When Hf2TlN (No. 194) is calculated with r2SCAN+rVV10, the average volume per atom is 16.8 Å^3/atom.
When Ca7Cu16NiO32 (No. 3) is calculated with r2SCAN+U, the average volume per atom is 10.8 Å^3/atom.
Measurements on Re2P (Pnma) find a volume of 13.62 Å³/atom (diffraction). We ran DFT (r2SCAN) on Re2P (Pnma) and found that its average volume per atom is 13.6 Å^3/atom.
When Y3Ga2 (No. 127) is calculated with DFT (r2SCAN), the average volume per atom is 25.4 Å^3/atom.